formula  symmetry  case  method  volume per atom [Å³/atom]  experiment
RuIn3  P42/mnm  -1.5% biaxial strain parallel to (110)  HSE06  21.9  -
Ni3Fe  Pmmn  -1% biaxial strain parallel to (001)  EAM (force field)  11.0  unstrained Ni3Fe (Pm-3m): volume = 11.14 Å³/atom (diffraction)